Simulation summary

Task: estimate the SOGGA result for tetragonal Tl2MnSnTe4 (space group No. 121) (remark: doubtful: it includes the strain energy of another functional's geometry).
Answer: E_form -0.12 eV per atom

Task: estimate the TPSS result for tetragonal Au2CdSnS4 (space group No. 121) (remark: doubtful: it includes the strain energy of another functional's geometry).
Answer: E_form -0.12 eV per atom

Task: estimate the HSE06 hybrid DFT result for Ag4In4S6TeSe (space group P1) (on the lattice of Ag4Tl4S6TeSe).
Answer: computed direct band gap 1.235 eV

Task: estimate the r2SCAN meta-GGA result for L12 PuPd3 (space group No. 221) (remark: not the ground state).
Answer: total magnetic moment per atom 0.00 Bohr magnetons per atom

Q: What does DFT (PBEsol) give for rhombohedral Mg3CrO6 (space group No. 146)?
A: The median energy of optical excitations is 2.122 eV.

Task: estimate the HSE06 hybrid DFT result for HfRh4Cu2Si (space group P4/mmm).
Answer: bulk modulus B 220 GPa

Q: What does MACE-MPA-0 (machine-learned potential) give for cubic Ag3PSe4 (space group No. 215)?
A: The Voigt–Reuss–Hill shear modulus is 10.25 GPa, the E_VRH is 28.43 GPa, the single-crystal elastic constant C11 is 52.02 GPa, the single-crystal elastic constant C12 is 37.04 GPa, the single-crystal elastic constant C44 is 12.65 GPa and the Poisson's ratio (Voigt–Reuss–Hill average) is 0.387.

Q: What does GW (G0W0 from r2SCAN) give for rhombohedral Sc2In2AlN5 (space group No. 160)?
A: The computed direct band gap is 2.679 eV.

Task: estimate the r2SCAN meta-GGA result for trigonal Al2TeO6 (space group No. 162) (-1.5% biaxial strain parallel to (11-20)).
Answer: conduction-band effective mass 0.37 m_0

Task: estimate the PBEsol+DMFT result for rhombohedral SrFeBi2O6 (space group No. 146) (+2% uniaxial strain parallel to [0001]).
Answer: largest local d moment surviving at long times in the paramagnet 4.707 Bohr magnetons and maximum instantaneous local moment of a d shell 4.737 Bohr magnetons

Q: What does r2SCAN+rVV10 give for tetragonal Nb8Mn (space group No. 139)?
A: The V/N is 17.0 Å³/atom.

Q: What does HSE06 hybrid DFT give for orthorhombic Be2Zn2STe3 (space group No. 25) (at p = 1 GPa)?
A: The a is 3.991 angstrom, the length of lattice vector b is 4.020 angstrom, the unit-cell parameter c is 11.39 angstrom, the ρ is 5.122 g/cm³, the mean nearest-neighbour distance is 2.417 angstrom and the shortest Te–neighbor distance in the first coordination shell is 2.429 angstrom.

Q: What does evGW0@r2SCAN give for trigonal HfPt2S6 (space group No. 162)?
A: The computed direct band gap is 2.323 eV.

Q: What does r2SCAN meta-GGA give for monoclinic Sc6As4SeS (space group No. 5)?
A: The V/N is 20.1 Å³/atom.

Task: estimate the DFT (PBEsol) result for AlBN2 (space group P-4m2).
Answer: computed electronic band gap 2.45 eV

Task: estimate the DFT-LDA result for BaNiF6 (space group R-3m).
Answer: V/N 12.5 Å³/atom

Task: estimate the GFN1-xTB (tight binding) result for monoclinic Ga4NPAs2 (space group No. 5).
Answer: ΔE relative to the P-4m2 configuration 6.167 meV per atom

Measurements on SnNi3 (Fm-3m) find a volume of 13.37 Å³/atom (diffraction).
Q: What does PET-OMat-S (machine-learned potential) give for SnNi3 (space group I4/mmm)?
A: The V/N is 12.9 Å³/atom.

Measurements on ZnPo (F-43m) find a volume of 31.39 Å³/atom (diffraction).
Task: estimate the B3PW91 result for wurtzite zinc polonide.
Answer: V/N 32.1 Å³/atom

Task: estimate the PET-OMat-S (machine-learned potential) result for monoclinic MgNiPt3S5O3 (space group No. 8).
Answer: min. optical phonon freq. at Γ (imag. as negative) 106.3 cm-1

Task: estimate the WC result for tetragonal CdTiGa2 (space group No. 123) (remark: without LO-TO splitting).
Answer: highest phonon wavenumber at q = 0 (without LO–TO splitting) 239 cm-1

Task: estimate the r2SCAN meta-GGA result for Ti3Fe2Pd (space group P4/mmm) (+3% biaxial strain in the (001) plane).
Answer: relative change in the (001) interplanar spacing -3.314 %

Q: What does rev-vdW-DF2 give for trigonal HfTi4S10 (space group No. 164) (-3% biaxial strain parallel to (0001))?
A: The N(E) within ~0.4 eV of EF is 0.228 states/eV per atom, the ΔE vs. the undeformed cell is 18.17 meV per atom and the mean in-plane normal stress in the tension-positive convention is -5.186 GPa.

Q: What does MACE-MPA-0 (machine-learned potential) give for Na4SnP2 (space group R-3m)?
A: The Voigt–Reuss–Hill shear modulus is 12.74 GPa, the E_VRH is 33.00 GPa, the single-crystal elastic constant C11 is 46.04 GPa, the single-crystal elastic constant C12 is 16.87 GPa, the single-crystal elastic constant C13 is 15.24 GPa and the single-crystal elastic constant C33 is 54.86 GPa.

Task: estimate the DFT (PBEsol) result for tetragonal SrNiMnGe2 (space group No. 119) (-1% biaxial strain parallel to (110)).
Answer: computed electronic band gap 0.00 eV

Q: What does DFT (PBEsol) give for tetragonal Ce2FeRuSi2 (space group No. 115)?
A: The E_form is -0.66 eV per atom.

Task: estimate the r2SCAN meta-GGA result for monoclinic CuNbO3 (space group No. 14) (+1.6% biaxial strain parallel to (100)) (remark: doubtful: two programs disagree under PBEsol).
Answer: reflectance at 589 nm 32.49 % and k (589 nm) 1.339

Task: estimate the HSE06 hybrid DFT result for Pb5SnSe6 (space group P-3m1) (+3% biaxial strain in the (11-20) plane, other dimensions held).
Answer: mean nearest-neighbour distance 3.111 angstrom, shortest Sn–neighbor distance in the first coordination shell 3.070 angstrom and longest center-to-vertex distance in the Sn coordination polyhedron 3.121 angstrom

Q: What does SCAN give for TlMnBr3 (space group Pm-3m)?
A: The computed electronic band gap is 3.28 eV.

Q: What does r2SCAN meta-GGA give for tetragonal WMoO6 (space group No. 123) (at p = 7.5 GPa)?
A: The a is 3.764 angstrom, the unit-cell parameter c is 7.528 angstrom, the ρ is 5.849 g/cm³, the mean nearest-neighbour distance is 1.880 angstrom, the shortest W–neighbor distance in the first coordination shell is 1.882 angstrom and the longest center-to-vertex distance in the W coordination polyhedron is 1.888 angstrom.

Q: What does DFT (PBEsol) give for tetragonal BaAl2NbO6 (space group No. 121) (at p = 4 GPa)?
A: The N(E) within ~0.2 eV of EF is 0.570 states/eV per atom.

Q: What does r2SCAN meta-GGA give for orthorhombic BaPbZr2O6 (space group No. 25)?
A: The computed electronic band gap is 3.89 eV.